Calculated properties

Fe2Co in I4/mmm, No. 139 was studied in DFT-r2SCAN, where its V/N equals 11.5 Å^3/atom. Within r2SCAN+rVV10, La3SbN2 in Pmmn, No. 59 is found to have a V/N of 24.2 Å^3/atom. KInTe2 in I4/mcm, No. 140 was studied in r2SCAN+rVV10, where its V/N equals 33.9 Å^3/atom. When it is measured, the volume is 33.78 Å³/atom (296 K, diffraction). LaMg2Ni in Cmcm, No. 63 was studied in r2SCAN+rVV10, where its V/N equals 22.1 Å^3/atom. In experiments on it, the volume is 22.75 Å³/atom (diffraction). L21 Cu2HfAl was studied in DFT-r2SCAN, where its V/N equals 14.6 Å^3/atom. BaBe2(PO4)2 in P-3m1, No. 164 was studied in DFT-r2SCAN, where its V/N equals 12.7 Å^3/atom. BaPt2As2 in I4/mmm, No. 139 was studied in DFT-r2SCAN, where its V/N equals 21.0 Å^3/atom. Within DFT-r2SCAN, Gd3Ag4Cd2 in Amm2 is found to have a V/N of 23.0 Å^3/atom. Cs2Ba2O3 in R-3m was studied in DFT-r2SCAN, where its V/N equals 26.3 Å^3/atom. Within DFT-r2SCAN, Ca3MgO4 in R-3m is found to have a V/N of 12.6 Å^3/atom. SrTe2 in Pa-3 was studied in r2SCAN+U+rVV10, where its V/N equals 40.4 Å^3/atom. Within r2SCAN+U, TlFeF6 in R-3, No. 148 is found to have a V/N of 13.9 Å^3/atom. Within DFT-r2SCAN, FeCo4 in I4/m, No. 87 is found to have a V/N of 11.0 Å^3/atom. Within DFT-r2SCAN, WAl6Ge in P312 is found to have a V/N of 15.6 Å^3/atom. Within DFT-r2SCAN, Cs2MnS2 in Ibam is found to have a V/N of 32.9 Å^3/atom. Experiment gives Cs2MnS2 (Ibam) a volume of 33.54 Å³/atom (diffraction). Within DFT-r2SCAN, La3Mg3Ni2 in C2/m, No. 12 is found to have a V/N of 25.2 Å^3/atom.